First-principles data

DFT-r2SCAN run on Ti1 Zn6 (R-3m, #166), neutral Ti antisite on the Zn site (next to 3 Ti and 8 Zn), 28-atom supercell, Zn-rich conditions finished: defect formation energy = 1.76 eV
SevenNet-0 (machine-learned potential) run on Fe1 Ni4 Zn3 (P4/mmm, #123) finished: C44 = 64.77 GPa, νH = 0.378
DFT-HSE06 run on Ru3Pt (P63/mmc) finished: average DOS within approximately ±0.4 eV of the Fermi level = 0.819 states/eV per atom
r2SCAN+SOC run on B1 In3 N4 (P-43m, #215), neutral vacant In site, pure-element reservoirs, 64-atom supercell (remark: doubtful: it includes the strain energy of another functional's geometry) finished: defect formation energy = 5.16 eV
PET-MAD-S 1.6 (machine-learned potential) run on Cu3 S2 Tl1 (C2/m, #12) finished: enthalpy of formation = -0.33 eV per atom; vs experiment: formation enthalpy = -159 kJ/mol (298 K, EMF)
DFT-r2SCAN run on Au6 In2 Pd1 (C2/m, #12) finished: a = 9.659 Å, unit-cell parameter b = 4.159 Å, c = 8.654 Å, crystal density = 15.65 g/cm^3, nearest-neighbor distance averaged over all atoms = 2.856 Å, ∠(a, c) of the conventional cell = 112.1 deg
r2SCAN50 run on Rb4Au2O (C2/m) finished: computed widest band gap in the vicinity of the Fermi level = 3.574 eV, computed electronic gap between occupied and empty levels = 3.574 eV
PET-OMAD-S (machine-learned potential) run on Cu1 La2 Mg4 Pt1(010) (Amm2, #38), 4.3 Å thin film finished: E_surf = 0.80 J/m^2